* ordered Si0.5Sn0.5 (space group P4_122): MS2 average volume per atom 27 A^3/atom
* Y2HfIr3 (space group P4/mmm): PET-MAD-S 1.6 (machine-learned potential) average volume per atom 19 A^3/atom
* LuAgPb (space group P6_3mc): PET-OMat-S (machine-learned potential) average volume per atom 24 A^3/atom
* MgAl2Se4 (space group Aem2): DFT (PBEsol) average volume per atom 25 A^3/atom
* Cr5B3 (space group I4/mcm): r2SCAN meta-GGA average volume per atom 9 A^3/atom [measured: volume 9.18 Å³/atom (diffraction)]
* ZnNi5 (space group R32): r2SCAN meta-GGA average volume per atom 11 A^3/atom
* W2Pt4Ni3 (space group C2/m), -1.2% uniaxial strain along [100]: PET-OMat-S (machine-learned potential) average volume per atom 14 A^3/atom
* InGa7Te3Se5 (space group P3m1), -1.5% biaxial strain in the (0001) plane: HSE06+D3 average volume per atom 27 A^3/atom
* Ta3B4 (space group Immm), -0.75% uniaxial strain along [001]: PET-OMat-S (machine-learned potential) average volume per atom 10 A^3/atom [measured: unstrained Ta3B4 (Immm): volume 10.30 Å³/atom (diffraction)]
* Ag2HgSiS2Te2 (space group Aem2): r2SCAN meta-GGA average volume per atom 28 A^3/atom
* Ac2OH4 (space group R-3m): DFT (PBEsol) average volume per atom 13 A^3/atom
* antiperovskite Sc3InN (space group Pm-3m), +1.2% biaxial strain in the (111) plane: PET-OMAD-S (machine-learned potential) average volume per atom 18 A^3/atom [measured: unstrained Sc3InN (Pm-3m): volume 17.60 Å³/atom (diffraction)]